Computed values

HfNi$_{2}$As$_{2}$ (P$\bar{3}$m1)
functional: DFT (LDA)
density of states within about 0.2 eV of the Fermi level: 0.546 states/eV per atom

Y$_{2}$Sc$_{2}$InN$_{5}$ (Immm)
functional: HLE16
mean electron mass: 0.42 electron masses

titanite-type CaGe$_{2}$O$_{5}$ (C2/c)
functional: hybrid DFT (HSE06)
calculated band gap: 4.63 eV

Ge$_{7}$S$_{2}$SeTe$_{4}$ (R3m)
functional: DFT (r2SCAN)
volume: 25.3 Å³ per atom

RbAgF$_{2}$ (R$\bar{3}$m)
functional: DFT (r2SCAN)
remark: without LO-TO splitting
top optical phonon: 475 cm⁻¹

chalcopyrite NaPN$_{2}$
functional: DFT (r2SCAN)
density: 3.171 g/cm³
mean distance to the nearest neighbour: 1.829 Å
lattice constant a: 4.959 Å
lattice constant c: 6.983 Å
mean distance from the Na site to its 4 nearest neighbours: 2.396 Å
lab value: a = 4.972, c = 6.976 Å (quoted from Landskron et al.)

CdS (P3$_{2}$21)
functional: B3LYP
calculated band gap: 2.26 eV
lab value: CdS (hexagonal): band gap 2.5 eV (direct, bulk)

Cs$_{2}$CoClF$_{5}$ (I4mm)
functional: hybrid DFT (HSE06)
remark: doubtful: the cells may be in different spin or electronic states, so their differences needn't come from the stated change
highest zone-centre vibration of the computed cell: 641.2 cm⁻¹